We ran r²SCAN on the (001) surface of Ca2AuN [Cmcm] and found that its surface energy γ is 0.7 J/m^2.

As measured, SrZnO2 (Pnma) has a volume of 13.90 Å³/atom (diffraction). We ran r2SCANh on strontium zinc oxide [Pnma] and found that its V/N is 14 Å³ per atom.